Ba4CuO5 (#87), using the Ca4CuO5 cell parameters
functional: HSE
magnetic moment: 0.1 μB/atom

TaCo2 (#227)
functional: r²SCAN
magnetic moment: 1.0 μB/atom

cubic SrRuO3
functional: HSE
magnetic moment: 0.4 μB/atom
measured: SrRuO3 (Pnma): net moment = 0.324 μB/atom (roughly, extrapolated to 0 K, by SQUID magnetometry, on a single crystal)

TaMnAu6 (#12)
functional: DFT-LDA
magnetic moment: 0.5 μB/atom

KWOsO6 (P312)
functional: r²SCAN
remark: doubtful: two programs disagree under PBEsol
magnetic moment: 0.3 μB/atom

Mn2IrCo2PdAl2 (Pmmm)
functional: GGA-PBEsol
magnetic moment: 1.1 μB/atom

MnZn13 (#12)
functional: vdW-DF-cx
magnetic moment: 0.1 μB/atom

L12 Fe3Ga, +1.5% [111] uniaxial strain
functional: r²SCAN
magnetic moment: 1.8 μB/atom

AgFe4MnSe8 (#216)
functional: HSE
remark: not the ground state
magnetic moment: 1.1 μB/atom

Rh7Co (#225)
functional: PBEsol+SOC
remark: not the ground state
magnetic moment: 0.4 μB/atom

FeSbO4 (#109), +1.2% biaxial strain parallel to (001)
functional: GGA-PBEsol
magnetic moment: 0.0 μB/atom

Fe6PtPd (#225), +1.5% [001] uniaxial strain
functional: DFT-LDA
magnetic moment: 1.9 μB/atom

FeSi-type CrGe, -3% (001) biaxial strain, out-of-plane dimension fixed
functional: rSCAN
magnetic moment: 0.9 μB/atom

VReFe4 (F-43m), -1% biaxial strain in the (001) plane
functional: GGA-PBEsol
magnetic moment: 0.6 μB/atom

CaCo5 (#191)
functional: DFT-LDA
magnetic moment: 1.3 μB/atom

MnB (#141)
functional: optPBE-vdW
magnetic moment: 0.8 μB/atom
measured: MnB (Pnma): saturation moment per atom = 0.93 μB (VSM)

SrCaFeN2 (#12)
functional: MS2
magnetic moment: 0.0 μB/atom

Co5Ag3 (#25)
functional: AM05
magnetic moment: 1.1 μB/atom

FeCo3Zn3O8 (#12)
functional: PBE+U
magnetic moment: 0.1 μB/atom

Rb2MnI6 (#225), using the K2MnI6 cell parameters
functional: optB86b-vdW
magnetic moment: 0.3 μB/atom

Hf2TiVO8 (#44)
functional: HSE
magnetic moment: 0.1 μB/atom

NbFeIr2 (#123)
functional: HSE
magnetic moment: 0.7 μB/atom

KPrS2 (R-3m), -1.6% biaxial strain in the (0001) plane
functional: r²SCAN
magnetic moment: 0.5 μB/atom

SrCa2Ni9 (R-3m)
functional: OFR2
magnetic moment: 0.2 μB/atom

Co4NiAl3 (P4mm), +2.25% shear strain between [001] and [100]
functional: GGA-PBEsol
magnetic moment: 0.6 μB/atom

Gd2MoO6 (#121), under 4 GPa
functional: GGA-PBEsol
magnetic moment: 1.6 μB/atom

BaSrMnZn2As2O2 (#107), +0.5% biaxial strain parallel to (001)
functional: r²SCAN
magnetic moment: 0.5 μB/atom

ReCoGe (#189)
functional: PBEsol+SOC
magnetic moment: 0.1 μB/atom

Co2Ga2Se5 (#164), under 3 GPa
functional: r2SCAN+rVV10
magnetic moment: 0.2 μB/atom

Cs3RbIr2Cl2Br10 (#25), under 4 GPa
functional: BEEF-vdW
remark: doubtful: the smearing may have much effect on the result
magnetic moment: 0.1 μB/atom

CeBr3 (#63)
functional: r2SCAN+D3(BJ)
magnetic moment: 0.2 μB/atom

Sr2HfFeO6 (#225)
functional: PBEsol+SOC
magnetic moment: 0.2 μB/atom